Calculated properties

Crystal; Symmetry; System; Method; Remark; Result; lab value
ZrRu₂In; Fm3̄m, cubic; -; PET-OMat-S (machine-learned potential); -; lowest zone-centre optic mode frequency (negative when imaginary) 149.6 cm^-1; -
SrZn₂AlGe; Fmm2, orthorhombic; -; vdW-DF3-opt2; -; density of states within about 0.4 eV of the Fermi energy 0.245 states/eV per atom; -
LiTaRuSi; F4̄3m, cubic; -; PET-MAD-S 1.6+D3(BJ) (machine-learned potential); without LO-TO splitting; maximum zone-center phonon frequency (no LO-TO splitting) 458 cm^-1; -
Cs₂K₂ZnAs₂; R3̄m, rhombohedral; -; PBEsol; -; Debye temperature from elastic wave velocities 143.1 K; -
Be₂ZnCdTe₄; Pm, monoclinic; -; r2SCAN; -; ε(0) 9.7; -
B₂NP; Pmn2₁, orthorhombic; 6 GPa; PBEsol+D3(BJ); doubtful: the gap is so narrow that the bands may be crossed or inverted; calculated direct band gap 0.572 eV; -
V₄WC₄; I4/m, tetragonal; -; PET-OMAD-S (machine-learned potential); -; bulk modulus B 260 GPa; -
Li6SbAs; P4/nmm; 2 + 2 superlattice; WC; -; directional harmonic mean hole mass ⟨1/mh*⟩⁻¹ 0.314 mₑ; -
Mo₂AsP; Pmc2₁, orthorhombic; -; PBEsol; -; formation energy per atom -0.46 eV/atom; -
Sr2AuBi; Fm-3m; -; r2SCAN; -; "volumetric mass density 7.622 g/cm3; avg. NN distance rNN 3.452 Å; unit-cell parameter a 7.971 Å; ⟨d⟩ from the Bi site to its 8 NNs 3.452 Å"; -
KCu₂SbSe₄; I4̄2m, tetragonal; -; HSE06; doubtful; calculated direct band gap 1.660 eV; -
ScZrAg₄Ga₂; P6̄m2, hexagonal; -; MACE-MPA-0 (machine-learned potential); -; "modulus of rigidity (Hill average) 34.16 GPa; Hill-averaged Young's modulus 91.88 GPa; elastic stiffness constant C11 151.4 GPa; elastic stiffness constant C12 102.2 GPa; elastic stiffness constant C13 50.36 GPa; elastic stiffness constant C33 180.1 GPa"; -
Al₃PAsSb; C222, orthorhombic; -; PBEsol; -; conduction-band effective mass 0.31 mₑ; -
AgIn₃As₂Se₂; P4̄m2, tetragonal; -; PET-OMAD-S (machine-learned potential); -; "modulus of rigidity (Hill average) 19.15 GPa; Hill-averaged Young's modulus 51.20 GPa; elastic stiffness constant C11 84.48 GPa; elastic stiffness constant C12 29.45 GPa; elastic stiffness constant C13 44.01 GPa; elastic stiffness constant C33 66.61 GPa"; -
AlPS4; I222; -; r2SCAN+D3(BJ); -; mean atomic volume 24.2 Å^3/atom; AlPS4 (P222): volume 23.99 Å³/atom (diffraction)
Li5AgCu4; Cmmm; -; PET-OMat-S (machine-learned potential); -; formation energy per atom -0.07 eV/atom; -